Calculated properties

formula & space group & system & theory & remark & result & measured \\
\hline
In6AlAs7 & I-4m2 & - & GGA-PBEsol & - & calculated band gap 0.00 eV & - \\
CrB3 & R-3m & - & PET-OMat-S (machine-learned potential) & - & mean atomic volume 7.9 Å³ per atom & - \\
MnCo2Sn & Fm-3m & -3% uniaxial strain along [110] & OFR2 & - & total magnetic moment per atom 1.26 μ_B/atom & unstrained MnCo2Sn (Fm-3m): saturation moment per atom 1.27 μB \\
Mg₂BN₂Br & C2/c & under 2 GPa pressure & r²SCAN & - & lattice parameter a 9.108 Å; cell parameter along the b axis 6.588 Å; c lattice constant 6.387 Å; crystal density 3.085 g/cm³; ⟨d_NN⟩ 1.798 Å; shortest B–X distance (X in the first shell) 1.332 Å & Mg2BN2Br (C2/c): a = 9.151, b = 6.621, c = 6.476 Å (powder diffraction, on the paper's own axes); Mg2BN2Br (monoclinic) at ambient pressure: density 3.004 g/cm³ (powder, X-ray density) \\
BiCu₂Sn₄ & R3̄m & - & GGA-PBEsol & - & elastic stiffness c44 24.12 GPa; polycrystalline Poisson's ratio ν (Hill average) 0.387; polycrystalline longitudinal sound velocity 3.315 km s⁻¹; v_t (polycrystal) 1.421 km s⁻¹; Θ_D (elastic) 166.8 K & - \\
SbSO & I4/mmm & +1% strain applied along the [110] axis & LDA & - & calculated band gap 0.00 eV & - \\
TaWRu₄Ir₂ & C2/m & - & HSE06 & - & formation energy from the elements -0.35 eV atom⁻¹ & - \\
PbSb2O6 & C2/m & on the lattice of PbV2O6 & evGW0@r²SCAN & - & calculated band gap 2.50 eV & PbSb2O6 (P-31m): optical gap 3.54 eV (taking the edge as indirect, at an unstated temperature, by diffuse reflectance, on a powder) \\
ordered Mg₀.₂₅Zn₀.₇₅Te & P4̄3m & +3% equibiaxial strain in (110) & GGA-PBEsol & doubtful & orientationally averaged electronic relative permittivity ε_r,∞ 8.267; directionally averaged long-wavelength refractive index 2.875 & - \\
Si₄C₃Ge & I4̄2m & - & TPSS & doubtful: it includes the strain energy of another functional's geometry & formation energy from the elements 0.06 eV atom⁻¹ & - \\
ScAg₂Ga & P4/mmm & - & HSE12 & - & mean atomic volume 18.9 Å³ per atom & - \\
B2 IrAl & - & +0.75% equibiaxial strain in (110) & HSE06 & without LO-TO splitting & highest-frequency Γ mode without LO–TO splitting 296 cm-1 & - \\
ScAuO₂ & R3̄m & - & LDA & - & orientationally averaged effective hole mass (harmonic average) 0.327 m_0 & - \\
Mg2Sn4Se5Te & P3m1 & - & GGA-PBEsol & - & mean atomic volume 25.4 Å³ per atom & - \\
MgLuPt2Al2 & P-3m1 & on the lattice of MgLaPt2Al2 & rev-vdW-DF2 & - & mean density of states in a window of roughly ±0.2 eV centred on E_F 0.505 states/eV per atom & - \\
ordered Mg₀.₄Zn₀.₆S₀.₂Te₀.₈ & R3m & +1.5% equibiaxial strain in (112̄0) & r²SCAN & - & energy relative to the unstrained structure 3.593 meV/atom; mean in-plane stress (negative in compression) 1.340 GPa & - \\